| Formula | Space group | Case | Theory | Result | lab value |
|---|---|---|---|---|---|
| HfZrFeAl | F-43m | - | PBEsol | density 8.921 g/cm³; mean distance to the nearest neighbour 2.773 Å; lattice constant a 6.403 Å; mean distance from the Fe site to its 8 nearest neighbours 2.773 Å | - |
| fluorite-type CoSi2 | Fm-3m, #225 | -1% biaxial strain in the (001) plane | r²SCAN | density 5.135 g/cm³; mean distance to the nearest neighbour 2.295 Å; shortest distance from Co to its first shell of neighbours 2.295 Å; longest distance from Co to its first shell of neighbours 2.295 Å; strain normal to the (001) plane 1.278 % | unstrained CoSi2 (cubic, Fm-3m): density 4.9 g/cm³ (298 K) |
| NiCo2Se4 | Fd-3m, #227 | -2% biaxial strain in the (001) plane | PBEsol | density 7.282 g/cm³; mean distance to the nearest neighbour 2.263 Å; shortest distance from Ni to its first shell of neighbours 2.239 Å; longest distance from Ni to its first shell of neighbours 2.239 Å; strain normal to the (001) plane 1.870 % | - |
| YTi2TaO8 | I-4m2, #119 | - | PBE | density 5.390 g/cm³; mean distance to the nearest neighbour 1.874 Å; lattice constant a 6.915 Å; lattice constant c 6.360 Å; mean distance from the Ti site to its 4 nearest neighbours 1.818 Å | - |
| InGaAlAs3 | Cm, #8 | Cm order with 57% unlike pairs | LDA | density 5.060 g/cm³; mean distance to the nearest neighbour 2.459 Å; lattice constant a 11.53 Å; lattice constant b 8.143 Å; lattice constant c 13.50 Å; β of the conventional cell 115.3 ° | - |
| MgHfB4 | Pmmm, #47 | - | PBEsol | density 7.095 g/cm³; mean distance to the nearest neighbour 2.017 Å; lattice constant a 3.113 Å; lattice constant b 3.454 Å; lattice constant c 5.355 Å; mean distance from the Hf site to its 12 nearest neighbours 2.490 Å | - |
| B2 MgAg | Pm-3m, #221 | - | PBEsol | density 6.202 g/cm³; mean distance to the nearest neighbour 2.843 Å; lattice constant a 3.283 Å; mean distance from the Ag site to its 8 nearest neighbours 2.843 Å | density 6.089 g/cm³ (beta', single crystal, 150 K), a = 3.311 Å (diffraction) |
| YPtBi | F-43m, #216 | - | PBEsol | density 11.13 g/cm³; mean distance to the nearest neighbour 2.880 Å; lattice constant a 6.650 Å; mean distance from the Y site to its 4 nearest neighbours 2.880 Å | a = 6.65 Å (half-Heusler, powder X-ray diffraction) |
| TaWAl6 | P4/mmm, #123 | - | r²SCAN | density 7.162 g/cm³; mean distance to the nearest neighbour 2.703 Å; lattice constant a 3.823 Å; lattice constant c 8.358 Å; mean distance from the Ta site to its 12 nearest neighbours 2.803 Å | - |
| BiGe2SbTe5 | P3m1, #156 | - | rev-vdW-DF2 | density 6.702 g/cm³; mean distance to the nearest neighbour 3.018 Å; lattice constant a 4.303 Å; lattice constant c 17.21 Å; mean distance from the Bi site to its 6 nearest neighbours 3.166 Å | - |
| LiMg7 | P-6m2 | - | PBEsol | density 1.669 g/cm³; mean distance to the nearest neighbour 3.117 Å; lattice constant a 6.341 Å; lattice constant c 5.059 Å; mean distance from the Li site to its 12 nearest neighbours 3.140 Å | - |
| Ba2ZnSeO6 | Fm-3m, #225 | - | PBE | density 6.438 g/cm³; mean distance to the nearest neighbour 2.102 Å; lattice constant a 8.099 Å; mean distance from the Se site to its 6 nearest neighbours 1.872 Å | - |
| BaZrO3 | I4/mcm, #140 | - | PBE | density 6.093 g/cm³; mean distance to the nearest neighbour 2.284 Å; lattice constant a 5.974 Å; lattice constant c 8.449 Å; mean distance from the Ba site to its 8 nearest neighbours 2.979 Å | BaZrO3 (cubic perovskite, Pm-3m): density 6.23 g/cm³ (theoretical density) |
| LiErTa | P6_3/mmc, #194 | - | PBE | density 9.344 g/cm³; mean distance to the nearest neighbour 2.729 Å; lattice constant a 5.168 Å; lattice constant c 5.457 Å; mean distance from the Er site to its 11 nearest neighbours 3.099 Å | - |
| AlBP2 | P-6m2 | - | PBE+D3(BJ) | density 2.117 g/cm³; mean distance to the nearest neighbour 2.097 Å; lattice constant a 3.631 Å; mean distance from the P site to its 3 nearest neighbours 2.097 Å | - |
| Mn2Co3Ni3 | P-4m2, #115 | - | PBEsol | density 9.184 g/cm³; mean distance to the nearest neighbour 2.440 Å; lattice constant a 3.486 Å; lattice constant c 6.887 Å; mean distance from the Mn site to its 12 nearest neighbours 2.455 Å | - |
| Ga4P3As | Pm, #6 | - | r²SCAN | density 4.453 g/cm³; mean distance to the nearest neighbour 2.368 Å; lattice constant a 6.395 Å; lattice constant b 3.880 Å; lattice constant c 6.714 Å; β of the conventional cell 90.00 ° | - |
| MgCd2ZnTe4 | P3m1, #156 | - | PBEsol | density 5.310 g/cm³; mean distance to the nearest neighbour 2.731 Å; lattice constant a 4.488 Å; lattice constant c 14.79 Å; mean distance from the Te site to its 4 nearest neighbours 2.758 Å | - |
| Ge2C | P-3m1, #164 | - | PBE | density 5.502 g/cm³; mean distance to the nearest neighbour 2.041 Å; lattice constant a 3.506 Å; lattice constant c 8.921 Å; mean distance from the C site to its 4 nearest neighbours 2.090 Å | - |
| ReFeAs | P-62m, #189 | - | PBE | density 13.30 g/cm³; mean distance to the nearest neighbour 2.334 Å; lattice constant a 5.914 Å; lattice constant c 3.919 Å; mean distance from the Re site to its 11 nearest neighbours 2.745 Å | - |
| HfGeTi2O8 | P422, #89 | - | PBEsol | density 6.721 g/cm³; mean distance to the nearest neighbour 1.918 Å; lattice constant a 4.932 Å; lattice constant c 4.824 Å; mean distance from the Ge site to its 8 nearest neighbours 2.093 Å | - |
| CdAgPO4 | Cmcm, #63 | - | PBEsol | density 6.048 g/cm³; mean distance to the nearest neighbour 1.757 Å; lattice constant a 5.567 Å; lattice constant b 9.044 Å; lattice constant c 6.876 Å; mean distance from the Cd site to its 6 nearest neighbours 2.315 Å | - |
| Al5P2As3 | R3m | - | PBEsol | density 3.200 g/cm³; mean distance to the nearest neighbour 2.407 Å; lattice constant a 3.955 Å; lattice constant c 48.45 Å; mean distance from the Al site to its 4 nearest neighbours 2.423 Å | - |
| AuAlBr4 | R-3m, #166 | - | PBE+D3(BJ) | density 5.995 g/cm³; mean distance to the nearest neighbour 2.719 Å; lattice constant a 3.876 Å; lattice constant c 34.72 Å; mean distance from the Br site to its 3 nearest neighbours 2.719 Å | - |
| GaAlN2 | F-43m, #216 | - | PBEsol | density 4.741 g/cm³; mean distance to the nearest neighbour 1.908 Å; lattice constant a 8.875 Å | - |
| BiAlO3 | R3m, #160 | - | PBE+D3(BJ) | density 8.433 g/cm³; mean distance to the nearest neighbour 1.951 Å; lattice constant a 5.371 Å; lattice constant c 6.715 Å; shortest distance from Bi to another atom 2.290 Å | BiAlO3 (perovskite, R3c): density 8.201 g/cm³ (from unit-cell volume) |
| ZnSiN2 | P-6m2, #187 | - | PBE+D3(BJ) | density 4.376 g/cm³; mean distance to the nearest neighbour 1.810 Å; lattice constant a 3.136 Å; lattice constant c 5.414 Å; mean distance from the Si site to its 3 nearest neighbours 1.810 Å | - |
| AgReS4 | I4_1/amd, #141 | - | PBE | density 4.381 g/cm³; mean distance to the nearest neighbour 2.218 Å; lattice constant a 7.668 Å; lattice constant c 10.89 Å; mean distance from the Ag site to its 4 nearest neighbours 2.550 Å | - |
| PbAl2HfO6 | P4/mmm, #123 | - | r²SCAN | density 8.815 g/cm³; mean distance to the nearest neighbour 1.979 Å; lattice constant a 3.685 Å; lattice constant c 7.432 Å; mean distance from the Pb site to its 12 nearest neighbours 2.749 Å | - |
| InGa3As4 | Cm, #8 | Cm order with 46% unlike pairs | PBEsol | density 5.346 g/cm³; mean distance to the nearest neighbour 2.481 Å; lattice constant a 13.44 Å; lattice constant b 8.157 Å; lattice constant c 9.748 Å; β of the conventional cell 133.5 ° | - |
| HfZr3Si4 | Pm, #6 | - | PBE | density 6.659 g/cm³; mean distance to the nearest neighbour 2.606 Å; lattice constant a 5.303 Å; lattice constant b 3.800 Å; lattice constant c 6.985 Å; β of the conventional cell 90.08 ° | - |
| Hf2Zr3In | P-6m2 | - | PBEsol | density 9.285 g/cm³; mean distance to the nearest neighbour 3.105 Å; lattice constant a 3.190 Å; lattice constant c 15.12 Å; mean distance from the In site to its 12 nearest neighbours 3.168 Å | - |